Computed values

Task: estimate the r²SCAN result for TbCdSn(10-14) in P63/mmc.
Answer: work function 4.12 eV

Q: What does r²SCAN give for PrZnGa3(100) in I-4m2?
A: The work function is 4.07 eV.

Task: estimate the r²SCAN result for L21 AgAuZn2(331).
Answer: work function 4.46 eV

Task: estimate the r²SCAN result for Ca2NiPd2(021) in Cmce (spin-unpolarized).
Answer: work function 2.39 eV

Q: What does r2SCAN+rVV10 give for PdAsSe(100) in P213?
A: The work function is 5.07 eV.

Task: estimate the r²SCAN result for Ti5Ir3(111) in P4/mmm.
Answer: work function 4.13 eV

Task: estimate the r²SCAN result for ScTi2N3(103) in Immm.
Answer: work function 2.46 eV

Q: What does r²SCAN give for hcp Gd(10-11) in P63/mmc?
A: The work function is 3.32 eV.
As measured, Gd (P63/mmc) has a work function of 3.1 eV.

Q: What does r²SCAN give for Zr3Os(210) in I-42m?
A: The work function is 3.80 eV.

Q: What does r²SCAN give for CaPd3O4(110) in Pm-3n?
A: The work function is 4.29 eV.

Task: estimate the GGA-PBEsol result for Ti4Cd3(110) in I4/mmm.
Answer: work function 4.06 eV

Task: estimate the GGA-PBEsol result for the (321) surface of Ru3Si7 in Im-3m.
Answer: work function 4.64 eV

Q: What does r²SCAN give for Y3HfN4(101) in C2/m?
A: The work function is 1.71 eV.

Task: estimate the r²SCAN result for the (112) surface of Mn2Fe3Al3 in Immm.
Answer: work function 4.24 eV

Q: What does r2SCAN+rVV10 give for Th3C2O(010) in Immm?
A: The work function is 2.37 eV.

Q: What does r²SCAN give for Cu8Ge(100) in I4/mmm?
A: The work function is 4.70 eV.

Q: What does GGA-PBEsol give for the (10-11) surface of Ni3InGa2 in P6/mmm (no spin)?
A: The work function is 4.41 eV.

Q: What does r²SCAN give for PrTl2(151) in Cmmm?
A: The work function is 3.27 eV.

Task: estimate the r²SCAN result for the (211) surface of La2InTe in Fm-3m.
Answer: work function 3.09 eV

Task: estimate the r²SCAN result for the (10-10) surface of YRh2Si in P63/mmc.
Answer: work function 3.75 eV

Q: What does r²SCAN give for HfFe2Si2(011) in Pbcm?
A: The work function is 4.33 eV.

Q: What does r²SCAN give for the (520) surface of Ti3Al2O in P4132?
A: The work function is 3.87 eV.

Q: What does r2SCAN+rVV10 give for Ba2Ag2Sn(31-1) in C2/c?
A: The work function is 2.91 eV.

Q: What does r²SCAN give for Sc3Rh4Zn(10-11) in R-3m?
A: The work function is 3.79 eV.